Calculated properties

Q: What does DSH give for Li2HgGeS2Se2 (space group Fmm2)?
A: The theoretical band-gap energy is 2.64 eV.

Q: What does HSE06 give for HfAuNi4 (space group F-43m)?
A: The theoretical band-gap energy is 0.00 eV.

Q: What does HSE06 give for Li3SbS3 (space group R-3) ((0001)-plane biaxial strain: -2%)?
A: The theoretical band-gap energy is 2.59 eV.

Task: estimate the PBEsol result for In2Ga3P2Sb3 (space group R3m) (on the lattice of In2Al3P2Sb3).
Answer: theoretical band-gap energy 0.00 eV

Q: What does HSE06 give for HfPd6Al (space group Cmmm) (ordered variant in P4/mmm)?
A: The theoretical band-gap energy is 0.00 eV.

Task: estimate the HLE17 result for C8H8O2Te2 (space group P-1) (pressurized to 6 GPa).
Answer: theoretical band-gap energy 0.00 eV

Q: What does DD-RSH-CAM give for AgH4WNO4 (space group I-4)?
A: The theoretical band-gap energy is 6.97 eV.

Q: What does PBEsol give for LiAgGe2 (space group P-6m2)?
A: The theoretical band-gap energy is 0.00 eV.

Task: estimate the TASK result for anatase TiO2 (space group I4_1/amd) (sheared by +0.75% between the [001] and [110] axes).
Answer: theoretical band-gap energy 3.06 eV
When unstrained TiO2 (anatase, I41/amd) is measured, the band gap is 3.2 eV (bulk value).

Task: estimate the HSE06 result for YAlO3 (space group Pnma) (under biaxial strain of +1% in the (001) plane, other dimensions fixed).
Answer: theoretical band-gap energy 7.46 eV

Q: What does N12-SX give for PtS2F2 (space group C2/m) (pressurized to 4.5 GPa)?
A: The theoretical band-gap energy is 0.00 eV.

Q: What does rev-vdW-DF2 give for I (space group I4/mmm) (at 4 GPa)?
A: The theoretical band-gap energy is 0.00 eV.
Experiment gives I2 (orthorhombic) at ambient pressure a band gap of 1.3 eV (approximate value).

Q: What does r2SCAN give for Zr2WSi2 (space group P4/mbm) ((001)-plane biaxial strain: +1.6%)?
A: The theoretical band-gap energy is 0.00 eV.

Q: What does PBEsol give for W5As4 (space group I4/m) (on the lattice of W5P4)?
A: The theoretical band-gap energy is 0.00 eV.

Q: What does PBEsol give for YZnIn2 (space group P4/nmm)?
A: The theoretical band-gap energy is 0.00 eV.

Q: What does BLYP+D3(BJ) give for Ba3Sr2CaO6 (space group C2)?
A: The theoretical band-gap energy is 2.64 eV.

Q: What does rev-vdW-DF2 give for Ca3Cu2O4Cl2 (space group I4/mmm) ((100)-plane biaxial strain: +2%)?
A: The theoretical band-gap energy is 0.00 eV.
Experimentally, unstrained Ca3Cu2O4Cl2 (I4/mmm) has a band gap of 1.4 eV (single crystal, 77 K, scanning tunnelling spectroscopy).

Task: estimate the PBEsol result for Hf4S (space group Pm-3m).
Answer: theoretical band-gap energy 0.00 eV

Task: estimate the vdW-DF2 result for Hg3Zn5S6Te2 (space group P3m1).
Answer: theoretical band-gap energy 0.00 eV

Q: What does vdW-DF-cx give for Sr2TeSe2 (space group I4/mmm)?
A: The theoretical band-gap energy is 0.60 eV.

Q: What does rev-vdW-DF2 give for Ca2Al2S2Se3 (space group P-3m1)?
A: The theoretical band-gap energy is 1.10 eV.

Task: estimate the LDA result for WMo2IrO8 (space group P2/m).
Answer: theoretical band-gap energy 0.00 eV

Q: What does WC give for Hf4TiV (space group Amm2)?
A: The theoretical band-gap energy is 0.00 eV.

Task: estimate the r2SCAN result for MnFe5Pt2 (space group Pmmm).
Answer: theoretical band-gap energy 0.00 eV